First-principles data

We ran r2SCAN on rhombohedral Al4BiSb3 [#160] and found that its bulk modulus B0 is 53 GPa.
When Rb3Ba4AgHf4Nb4O24 [P-43m] is calculated with r2SCAN, the bulk modulus B0 is 180 GPa.
When Ni2Zr3S6 [R3] is calculated with r²SCAN+rVV10, the bulk modulus B0 is 94 GPa.
We ran r2SCAN on ζ′-Au5Sn and found that its bulk modulus B0 is 130 GPa.
We ran r²SCAN+rVV10 on orthorhombic ZnIn2As2I2 [#31] and found that its bulk modulus B0 is 25 GPa.
We ran r2SCAN on cubic RbBaSnNbO6 [#216] and found that its bulk modulus B0 is 171 GPa.
When tetragonal Y5Ni2Bi [#140] is calculated with r2SCAN, the bulk modulus B0 is 63 GPa.
When tetragonal HfNb4Cu2 [#107] is calculated with r2SCAN, the bulk modulus B0 is 161 GPa.
When monoclinic Cd4Si2O7F2 [#14] is calculated with r2SCAN, the bulk modulus B0 is 108 GPa.
We ran PBEsol on rhombohedral Mg2Rh3Sb [#166] and found that its bulk modulus B0 is 143 GPa.
We ran r2SCAN on orthorhombic SnSi2N2 [#36] and found that its bulk modulus B0 is 101 GPa.
When monoclinic Na3CaFe2(PO4)3 [#15] is calculated with r²SCAN+U, the bulk modulus B0 is 88 GPa.
We ran r²SCAN+rVV10 on monoclinic NaN3 [#12] and found that its bulk modulus B0 is 30 GPa. Experiment gives it a bulk modulus of 17.56 GPa (equation of state).
When YOsBeB [Pna21] is calculated with r2SCAN, the bulk modulus B0 is 173 GPa.
When KSbP2S6 [P21] is calculated with r2SCAN, the bulk modulus B0 is 15 GPa.
We ran r²SCAN+rVV10 on Rb2PbCdBr4Cl2 [P21/c] and found that its bulk modulus B0 is 26 GPa.
We ran r2SCAN on triclinic SrHfV2O8 [#2] and found that its bulk modulus B0 is 103 GPa.
When cubic Li3TaTe4 [#215] is calculated with r²SCAN+rVV10, the bulk modulus B0 is 9 GPa.
When rhombohedral ScMo(BO3)2 [#148] is calculated with r2SCAN, the bulk modulus B0 is 186 GPa.
We ran r2SCAN on hexagonal ScTi2W2MoC6 [#194] and found that its bulk modulus B0 is 305 GPa.
We ran r2SCAN on cubic PoO2 [#205] and found that its bulk modulus B0 is 177 GPa.
When Pt2Si [P-62m] is calculated with r2SCAN, the bulk modulus B0 is 218 GPa.
We ran r²SCAN+rVV10 on orthorhombic Rb3As9P2 [#60] and found that its bulk modulus B0 is 13 GPa.
We ran r²SCAN+rVV10 on rock-salt LiH and found that its bulk modulus B0 is 37 GPa. In experiments on it, the bulk modulus is 34.24 GPa (B1 (NaCl type)).
When Na4Li3Se [P4/nmm] is calculated with r2SCAN, the bulk modulus B0 is 11 GPa.
When tetragonal LiMgAlP2 [#82] is calculated with r2SCAN, the bulk modulus B0 is 68 GPa.
We ran r²SCAN+rVV10 on monoclinic Cu2CdSnTe3S [#8] and found that its bulk modulus B0 is 56 GPa.
We ran r²SCAN+U on KNiO2 [C2/m] and found that its bulk modulus B0 is 104 GPa.
When tetragonal NaInP2 [#113] is calculated with r²SCAN+rVV10, the bulk modulus B0 is 40 GPa.
We ran r²SCAN+U on ilmenite-type NiTiO3 and found that its bulk modulus B0 is 201 GPa.
We ran r2SCAN on tetragonal K13Sr6O6 [#123] and found that its bulk modulus B0 is 8 GPa.
When Y2Pt6Ge [C2/m] is calculated with r2SCAN, the bulk modulus B0 is 173 GPa.